First-principles data

Calculations on Ta4Co7Ge6 in Im-3m with MACE-MPA-0 (machine-learned potential) yield a polycrystalline shear modulus in the Voigt-Reuss-Hill approximation of 101.2 GPa, an E_VRH of 259.7 GPa, a C11 of 318.1 GPa, a C12 of 140.7 GPa and a C44 of 110.5 GPa.
Calculations on Al4SeS3 in P3m1 with GGA-PBEsol (remark: doubtful: it includes the strain energy of another functional's geometry) yield an E_form of -0.9 eV atom⁻¹.
With EAM (force field), we obtain for Fe4Pt5Ni7 in P-4m2 a lowest optical-branch frequency at the BZ center (negative for an imaginary mode) of 54.77 1/cm.
With revPBE, we obtain for GaAl2PAs2 in P3m1 (at 6 GPa) a calculated bandgap energy of 1.2 eV.
Calculations on Li2NbBiO6 in R-3 with GGA-PBEsol yield a mh* (harmonic average over directions) of 2.158 m_e.
With PET-OMat-S (machine-learned potential), we obtain for Pt2CoNiAl4 in P4/mmm a polycrystalline shear modulus in the Voigt-Reuss-Hill approximation of 62.13 GPa, an E_VRH of 166.4 GPa, a C11 of 238.4 GPa, a C12 of 110.6 GPa, a C13 of 161.4 GPa and a C33 of 214.2 GPa.
Calculations on Pb3Hg2Te5 in C2/m with GGA-PBEsol yield a near-Fermi-level density of states (DOS, window half-width ≈ 0.2 eV) of 0.313 states/eV per atom.
Calculations on Cr2CN in P-6m2 (-4.5% uniaxial strain along [0001], other dimensions held) with RPBE yield a near-Fermi-level density of states (DOS, window half-width ≈ 0.2 eV) of 0.451 states/eV per atom.
With GGA-PBE, we obtain for Ta3VO10 in Pm (remark: doubtful) a me* of 2.67 m_e.
With BLYP, we obtain for MgNiFe4O8 in R3m (-0.8% biaxial strain in the (0001) plane) (remark: not the ground state) a near-Fermi-level density of states (DOS, window half-width ≈ 0.4 eV) of 0.885 states/eV per atom, a spin polarisation near the Fermi level of -3.28 % and a maximum site-projected spin moment of 3.793 Bohr magnetons.
With GGA-PBE, we obtain for B2 NiAl in Pm-3m a V/N of 12 A^3/atom. Experiment gives it a volume of 11.96 Å³/atom (diffraction).
With LDA, we obtain for α-PbO in P4/nmm a lowest optical-branch frequency at the BZ center (negative for an imaginary mode) of 85.91 1/cm.
With HSE, we obtain for Pb2ZrTiO6 in P4/mmm a calculated lowest direct bandgap of 2.883 eV.
Calculations on ordered Sc0.4In0.4Al0.2N in R3m (biaxially strained by +1.6% in the (0001) plane) with GGA-PBEsol yield a V/N of 11 A^3/atom.
With GGA-PBEsol, we obtain for a two-dimensional crystal of Zr3Se5S a mh* (harmonic average over directions) of 0.186 m_e.
Calculations on LiAsO2 in R-3m with MS2 (remark: doubtful: it includes the strain energy of another functional's geometry) yield an E_form of -1.3 eV atom⁻¹.